Calculated properties

| formula | theory | atomic volume [Å3/atom] | observed |
|---|---|---|---|
| B2 caesium fluoride | WC | 23 | CsF (Fm-3m): volume 27.11 Å³/atom (diffraction) |